Computed values

Q: What does r²SCAN give for In3P2Sb [P3m1, no. 156]?
A: The bulk modulus B is 56 GPa.

Task: estimate the GGA-PBE result for AlB2-type yttrium diboride [P6/mmm, no. 191] (remark: without LO-TO splitting).
Answer: maximum zone-center phonon frequency (no LO-TO splitting) 597 cm⁻¹

In the lab, CsGeI3 (R3m) shows a band gap of 1.6 eV.
Task: estimate the r²SCAN result for CsGeI3 [R3m].
Answer: calculated Eg^dir 1.074 eV

Q: What does LDA give for SnHgSTe [Pmm2, no. 25]?
A: The transverse sound velocity vt of the polycrystalline aggregate is 1.338 km s⁻¹ and the elastic Debye temperature θD is 150.3 K.

Q: What does PET-OMat-S (machine-learned potential) give for scandium aluminum nitride (Sc5Al2N7) [R-3m, no. 166] ((0001) biaxial strain, ε = +1%)?
A: The strain energy is 3.171 meV atom⁻¹ and the half-trace of the in-plane stress tensor (compression negative) is 4.708 GPa.

Task: estimate the GGA-PBE result for a freestanding sheet of Nb2S3Se (biaxial strain ε∥ = +4.8%).
Answer: density of states within about 0.2 eV of the Fermi energy 0.874 states/eV per atom, strain energy 58.52 meV atom⁻¹ and average in-plane stress (tensile positive) 5.349 N/m

Task: estimate the PET-OMat-S (machine-learned potential) result for Cd2PCl [P3m1, no. 156].
Answer: Hill-averaged shear modulus GH 10.06 GPa, Hill Young's modulus EH 26.57 GPa, C11 63.59 GPa, C12 36.19 GPa, C13 9.00 GPa and C33 24.72 GPa

Task: estimate the PBE+D4 result for Al2PAs [R3m, no. 160] (+1.5% strain along [11-20], no Poisson relaxation).
Answer: strain energy 2.202 meV atom⁻¹ and σ (uniaxial, tension positive) 2.159 GPa

Task: estimate the GGA-PBEsol result for intermetallic FeCoPd2 [Fm-3m, no. 225].
Answer: total magnetic moment per atom 1.39 μ_B/atom

Task: estimate the PET-OMat-S (machine-learned potential) result for CoNi3Ge2Si2 [Pm, no. 6] (remark: without LO-TO splitting).
Answer: maximum zone-center phonon frequency (no LO-TO splitting) 393 cm⁻¹

Q: What does LDA give for intermetallic Ni3Sn4 [C2/m, no. 12] ((100)-plane biaxial strain: -3%, cell clamped out of plane)?
A: The density of states within about 0.2 eV of the Fermi energy is 0.351 states/eV per atom, the strain energy is 31.46 meV atom⁻¹ and the half-trace of the in-plane stress tensor (compression negative) is -10.70 GPa.

Task: estimate the GGA-PBEsol result for europium strontium vanadium oxide (EuSrVO4) [I4mm, no. 107] (+2% strain along [100], no Poisson relaxation) (remark: doubtful).
Answer: density of states within about 0.2 eV of the Fermi energy 0.806 states/eV per atom and spin polarization ratio near the Fermi energy 92.20 %

Q: What does PET-MAD-S 1.6 (machine-learned potential) give for InGaNAs [P3m1, no. 156]?
A: The V/N is 19.0 Å³/atom.

Q: What does GFN1-xTB (tight binding) give for Ge3Si [P3m1, no. 156] (uniaxial strain ε = +2.4% along [1-100])?
A: The calculated Eg is 0.00 eV.

Task: estimate the vdW-DF result for BST 50/50 [P4/mmm, no. 123] (remark: doubtful).
Answer: hole effective mass mh* harmonically averaged over directions 1.184 m₀

Experiment gives HfSiO4 (amorphous) a band gap of 6.0 eV.
Q: What does GGA-PBE give for hafnium(IV) silicate [Pmc21, no. 26]?
A: The calculated Eg is 4.84 eV.

Task: estimate the GGA-PBEsol result for Zn2SSe [R3m, no. 160].
Answer: V/N 20.8 Å³/atom

Measurements on SbO2 (Pna21) find a volume of 12.83 Å³/atom (diffraction).
Q: What does MACE-MPA-0 (machine-learned potential) give for SbO2 [P42/mnm]?
A: The V/N is 13.9 Å³/atom.

Q: What does GGA-PBE give for Zr3Si3N8 [R3, no. 146] (uniaxial strain ε = +1% along [0001])?
A: The me* is 0.96 m₀.

Q: What does GGA-PBEsol give for lutetium scandium tantalum oxide (LuScTa2O8) [P2, no. 3] (uniaxial strain ε = -2% along [001])?
A: The d_max from O to its first coordination shell is 2.255 angstrom and the mean lateral strain ε_lat is 0.624 %.

Q: What does SevenNet-0 (machine-learned potential) give for titanium niobium nitride (Ti2NbN3) [P-3m1, no. 164]?
A: The bulk modulus B is 263 GPa.

Task: estimate the GLLB-SC result for ZnAl2S4 [Fd-3m].
Answer: hole effective mass mh* harmonically averaged over directions 0.660 m₀

Task: estimate the GGA-PBEsol result for Hg3S2Se [P3m1].
Answer: ρ_calc 7.733 g cm⁻³, avg. NN distance rNN 2.566 angstrom, cell length a 4.221 angstrom, unit cell dimension c 20.74 angstrom and avg. NN distance at the Hg site (4 neighbors) 2.588 angstrom

As measured, TiC (Fm-3m) has a longitudinal speed of sound of 10.12 km/s (ceramic, ultrasonic pulse-echo), a transverse speed of sound of 6.1 km/s (ceramic, 96% dense, pulse-echo ultrasonic) and a Debye temperature of 940 K (from elastic constants).
Task: estimate the MACE-MPA-0 (machine-learned potential) result for rock-salt titanium(IV) carbide.
Answer: longitudinal acoustic velocity (polycrystalline average) 10.57 km s⁻¹, transverse sound velocity vt of the polycrystalline aggregate 6.458 km s⁻¹ and elastic Debye temperature θD 980.2 K

Q: What does PBE+D3(BJ) give for Al4TeSe2S [P3m1] (+1.5% biaxial strain in the (0001) plane)?
A: The strain perpendicular to the (0001) plane is -0.880 %.

Q: What does LDA give for TaWMoAsP2 [Cm, no. 8]?
A: The V/N is 14.9 Å³/atom.

Task: estimate the PET-OMat-S (machine-learned potential) result for SiTi3Se8 [P-4m2] (at 1 GPa).
Answer: V/N 21.6 Å³/atom

Q: What does GGA-PBEsol give for hafnium zirconium niobium oxide (Hf2ZrNbO8) [Pmm2, no. 25] (uniaxial strain ε = +2% along [100])?
A: The d_max from Zr to its first coordination shell is 2.087 angstrom and the mean lateral strain ε_lat is -0.624 %.

Measurements on unstrained CdSe (P63mc) find a band gap of 1.74 eV (300 K).
Q: What does HSEsol give for wurtzite CdSe [P63mc] (+0.75% shear strain between [11-20] and [1-100])?
A: The calculated Eg is 1.59 eV.

Q: What does MACE-MPA-0 (machine-learned potential) give for gallium aluminum nitride (Ga5AlN6) [R3, no. 146] (uniaxial strain ε = +0.8% along [0001])?
A: The strain energy is 0.775 meV atom⁻¹ and the σ (uniaxial, tension positive) is 2.692 GPa.

Task: estimate the MACE-MPA-0 (machine-learned potential) result for intermetallic MoRe6Co [P-6m2, no. 187].
Answer: lowest zone-center optical phonon frequency (negative if imaginary) 78.57 cm⁻¹

Q: What does r²SCAN give for YNbCS [R3m] (at 1.5 GPa)?
A: The density of states within about 0.2 eV of the Fermi energy is 0.245 states/eV per atom and the Fermi-surface average of vF is 3.250 10⁵ m/s.